DFT results

We ran DFT-PBE on a 2D sheet of Sb₂Se₃ and found that its ⟨d_NN⟩ is 2.695 angstrom, its geometric thickness (center to center of the outermost atoms) is 5.860 angstrom, its unit-cell parameter a is 4.036 angstrom, its lattice constant b is 10.51 angstrom and its mean distance between the Se site and its first-shell neighbors is 2.748 angstrom. We ran PET-OMat-S (machine-learned potential) on Fe₃Mn₅Pt₈ [Amm2] (remark: not the ground state) and found that its softest optical mode frequency at q = 0 (negative if unstable) is 50.84 1/cm. When B₂NAs [Cmm2] (on the lattice of B2NP) is calculated with rSCAN, the density of states within about 0.2 eV of the Fermi energy is 0.027 states/eV per atom. We ran BLYP on HfTa₃NbC₅ [I4mm] (-0.75% biaxial strain in the (100) plane) and found that its density of states within about 0.2 eV of the Fermi energy is 0.309 states/eV per atom. We ran EAM (force field) on Re [P6₃/mmc] (+3% uniaxial strain along [0001]) and found that its average volume per atom is 15.0 Å^3/atom. When ordered Sc₀.₇₅Ga₀.₂₅N [Cmmm] is calculated with GW (G0W0@PBE), the computed band-gap energy is 1.31 eV. Experiment gives unstrained GaN (wurtzite, P63mc) a band gap of 3.4 eV (at Γ). When wurtzite GaN [P63mc] (+1.5% biaxial strain in the (11-20) plane) is calculated with HSE06@PBE, the computed minimum vertical band gap is 2.907 eV. We ran DFT-PBEsol on ordered YIn₁.₅Al₀.₅N₃ [Cm] and found that its average volume per atom is 12.6 Å^3/atom. When Ca₃Cd₈ [Im3̄m] is calculated with MACE-MPA-0 (machine-learned potential), the average volume per atom is 26.3 Å^3/atom. We ran DFT-PBEsol on NbAsP [Cm] (at 12 GPa) and found that its unit-cell parameter a is 8.953 angstrom, its lattice constant b is 3.212 angstrom, its cell length c is 13.08 angstrom, its density is 7.078 g/cm^3, its ⟨d_NN⟩ is 2.458 angstrom and its shortest Nb–neighbor distance in the first coordination shell is 2.500 angstrom. When ordered Ge₁.₅Si₁.₅N₄ [P6̄] is calculated with PET-OMat-S (machine-learned potential), the average volume per atom is 11.6 Å^3/atom. When alpha-ZrSi [Pnma] (+2.25% shear strain between [010] and [100]) is calculated with PET-OMat-S (machine-learned potential), the ΔE vs. the undeformed cell is 3.724 meV per atom and the stress in shear is 3.009 GPa. Experiment gives unstrained TaPbSe2 (P-6m2) a volume of 23.96 Å³/atom (diffraction). We ran DFT-PBEsol on TaPbSe₂ [P6̄m2] (-2% uniaxial strain along [11-20]) and found that its average volume per atom is 23.4 Å^3/atom. We ran PET-MAD-S 1.6 (machine-learned potential) on Na3LiS4 [P-6m2] (-2% uniaxial strain along [0001]) and found that its average volume per atom is 20.5 Å^3/atom. We ran revPBE on Fe₂IrPd [P4/mmm] (+1.6% biaxial strain in the (001) plane, other dimensions held) and found that its largest on-site spin moment is 3.011 Bohr magnetons. When a 2D sheet of TaSSe (+4% biaxial strain in its plane) is calculated with DFT-PBE, the density of states within about 0.2 eV of the Fermi energy is 0.888 states/eV per atom, the ΔE vs. the undeformed cell is 43.91 meV per atom and the average in-plane stress (tensile positive) is 4.896 N/m.